Computed values

full-Heusler Co<sub>2</sub>MnGa, +4.5% [110] uniaxial strain
functional: DFT (PBEsol)
average DOS within approximately ±0.2 eV of the Fermi level: 0.590 states/eV per atom
average electron speed at the Fermi level: 1.893 10⁵ m/s
spin polarisation near the Fermi level: 70.58 %
highest spin moment of any atom: 2.587 Bohr magnetons
strain energy per atom: 17.99 meV/atom
uniaxial normal stress (compression negative): 11.76 GPa
measured: unstrained Co2MnGa (L21, Fm-3m): ordered moment 3 μB (for Mn)

trigonal CdSiAsI in P3m1
functional: MS2
remark: doubtful
average DOS within approximately ±0.2 eV of the Fermi level: 0.126 states/eV per atom

SbVSe<sub>4</sub>, atomically thin sheet, in-plane uniaxial ε = -1.6%, ⊥ shortest lattice translation
functional: DFT (PBEsol)
average DOS within approximately ±0.2 eV of the Fermi level: 0.498 states/eV per atom
highest spin moment of any atom: 0.166 Bohr magnetons
strain energy per atom: 1.206 meV/atom
uniaxial membrane stress (negative in compression): -0.887 N/m

tetragonal ordered W<sub>0.5</sub>Mo<sub>0.5</sub>O<sub>3</sub> in P4/mmm
functional: DFT (PBEsol)
remark: doubtful
average DOS within approximately ±0.2 eV of the Fermi level: 0.099 states/eV per atom

orthorhombic Ni<sub>3</sub>Ag<sub>3</sub>Al<sub>2</sub> in Pmm2, (001) biaxial strain, ε = -2%
functional: DFT (PBEsol)
average DOS within approximately ±0.2 eV of the Fermi level: 0.528 states/eV per atom

α-tantalum metal, at 8 gigapascals
functional: r2SCAN meta-GGA
average DOS within approximately ±0.2 eV of the Fermi level: 1.215 states/eV per atom
average electron speed at the Fermi level: 6.408 10⁵ m/s

monoclinic CoPt<sub>2</sub>NiSi<sub>4</sub> in Pm, (001) biaxial strain, ε = +1.5%
functional: DFT (PBEsol)
average DOS within approximately ±0.2 eV of the Fermi level: 0.275 states/eV per atom
strain energy per atom: 6.099 meV/atom
average in-plane stress (σ<sub>xx</sub> + σ<sub>yy</sub>)/2 (tensile > 0): 4.733 GPa

HgPb2 in I4/mcm
functional: optB86b-vdW
average DOS within approximately ±0.2 eV of the Fermi level: 0.481 states/eV per atom

rhombohedral GST124 in R-3m, uniaxially strained by +2% along [1-100], zero transverse strain
functional: DFT (PBEsol)
remark: doubtful
average DOS within approximately ±0.2 eV of the Fermi level: 0.330 states/eV per atom

tetragonal Al<sub>2</sub>SbBi in P4mm
functional: DFT-LDA
average DOS within approximately ±0.2 eV of the Fermi level: 0.198 states/eV per atom

InAgO in P4/mmm
functional: DFT (PBE)
average DOS within approximately ±0.2 eV of the Fermi level: 0.170 states/eV per atom
average electron speed at the Fermi level: 6.633 10⁵ m/s

tetragonal molybdenum monoarsenide in I4<sub>1</sub>md, (001) biaxial strain, ε = +1%
functional: DFT (PBEsol)
average DOS within approximately ±0.2 eV of the Fermi level: 0.696 states/eV per atom
average electron speed at the Fermi level: 3.528 10⁵ m/s
strain energy per atom: 3.155 meV/atom
average in-plane stress (σ<sub>xx</sub> + σ<sub>yy</sub>)/2 (tensile > 0): 3.164 GPa

tetragonal CuCdS<sub>2</sub> in P-4m2
functional: r2SCAN meta-GGA
average DOS within approximately ±0.2 eV of the Fermi level: 0.800 states/eV per atom
average electron speed at the Fermi level: 2.915 10⁵ m/s

hexagonal MoPtS<sub>4</sub> in P-6m2, -1.6% [11-20] uniaxial strain
functional: PBE+D3(BJ)
average DOS within approximately ±0.2 eV of the Fermi level: 0.552 states/eV per atom
strain energy per atom: 1.491 meV/atom
uniaxial normal stress (compression negative): -1.538 GPa

trigonal WMo<sub>2</sub> in P-3m1, (0001) biaxial strain, ε = +2.4%
functional: DFT (PBEsol)
average DOS within approximately ±0.2 eV of the Fermi level: 0.583 states/eV per atom
average electron speed at the Fermi level: 7.133 10⁵ m/s
strain energy per atom: 24.16 meV/atom
average in-plane stress (σ<sub>xx</sub> + σ<sub>yy</sub>)/2 (tensile > 0): 10.56 GPa

NbMoN2 in P63/mmc, +2.4% uniaxial strain along [0001]
functional: PW91
average DOS within approximately ±0.2 eV of the Fermi level: 0.345 states/eV per atom

CrB-type HfAl in Cmcm
functional: r2SCAN meta-GGA
average DOS within approximately ±0.2 eV of the Fermi level: 0.514 states/eV per atom
average electron speed at the Fermi level: 5.194 10⁵ m/s
melting temperature T<sub>m</sub>: 1854 K
measured: melting point 2073 K (congruent melting point from the assessed Al-Hf phase diagram)

4H-gold
functional: DFT-LDA
average DOS within approximately ±0.2 eV of the Fermi level: 0.280 states/eV per atom

L12 FePd3 in Pm-3m
functional: DFT (PBEsol)
average DOS within approximately ±0.2 eV of the Fermi level: 0.945 states/eV per atom
average electron speed at the Fermi level: 2.936 10⁵ m/s
spin polarisation near the Fermi level: -47.71 %
G<sub>H</sub>: 78.07 GPa
VRH Young's modulus: 207.2 GPa
single-crystal elastic constant C11: 263.4 GPa
measured: C11 206 GPa (L12 ordered (Cu3Au type), 80 K)

antiperovskite Sc<sub>3</sub>AlC in Pm-3m, using the Sc<sub>3</sub>GaC cell parameters
functional: SCAN
remark: doubtful
average DOS within approximately ±0.2 eV of the Fermi level: 0.131 states/eV per atom

orthorhombic MnCrC<sub>2</sub> in Amm2
functional: DFT (PBEsol)
average DOS within approximately ±0.2 eV of the Fermi level: 0.470 states/eV per atom
average electron speed at the Fermi level: 3.659 10⁵ m/s

cubic PtCu<sub>2</sub> in Fm-3m
functional: PW91
remark: doubtful
average DOS within approximately ±0.2 eV of the Fermi level: 0.416 states/eV per atom
average electron speed at the Fermi level: 3.074 10⁵ m/s

ZrTaSi2 in Pmmm
functional: DFT (PBEsol)
average DOS within approximately ±0.2 eV of the Fermi level: 0.534 states/eV per atom

B2 nickel monoaluminide in Pm-3m
functional: PW91
average DOS within approximately ±0.2 eV of the Fermi level: 0.419 states/eV per atom
average electron speed at the Fermi level: 7.022 10⁵ m/s
G<sub>H</sub>: 70.74 GPa
VRH Young's modulus: 185.0 GPa
single-crystal elastic constant C11: 205.3 GPa
single-crystal elastic constant C12: 137.2 GPa
measured: shear modulus 71.5 GPa (B2, 298 K), Young's modulus 206 GPa (B2), C11 211.5 GPa (B2), C12 143.2 GPa (B2)

trigonal VHfTaS<sub>6</sub> in P3m1, using the VHfTaSe<sub>6</sub> cell parameters
functional: PBE+D3(BJ)
average DOS within approximately ±0.2 eV of the Fermi level: 0.408 states/eV per atom
spin polarisation near the Fermi level: 48.64 %
highest spin moment of any atom: 1.183 Bohr magnetons

tetragonal ScZnTlC<sub>2</sub> in P-4m2, at 20 gigapascals
functional: RPBE
remark: doubtful
average DOS within approximately ±0.2 eV of the Fermi level: 0.075 states/eV per atom

trigonal praseodymium sesquioxide in P-3m1
functional: DFT-LDA
average DOS within approximately ±0.2 eV of the Fermi level: 3.266 states/eV per atom
spin polarisation near the Fermi level: 100 %
highest spin moment of any atom: 1.899 Bohr magnetons

trigonal TiMoSe<sub>2</sub>Te<sub>2</sub> in P3m1
functional: DFT-LDA
remark: doubtful
average DOS within approximately ±0.2 eV of the Fermi level: 0.416 states/eV per atom

Pt2PdNiSi4 in Pm, +0.75% biaxial strain in the (001) plane
functional: r2SCAN meta-GGA
average DOS within approximately ±0.2 eV of the Fermi level: 0.236 states/eV per atom

Sn2SiC in R3m
functional: optB88-vdW
average DOS within approximately ±0.2 eV of the Fermi level: 0.210 states/eV per atom
average electron speed at the Fermi level: 3.706 10⁵ m/s

trigonal CuSb<sub>2</sub>GaSe<sub>5</sub> in P3m1
functional: r²SCAN+rVV10
average DOS within approximately ±0.2 eV of the Fermi level: 0.189 states/eV per atom

tetragonal tin monophosphide, (001) biaxial strain, ε = -3%
functional: PBEsol+D3(BJ)
average DOS within approximately ±0.2 eV of the Fermi level: 0.235 states/eV per atom
average electron speed at the Fermi level: 13.73 10⁵ m/s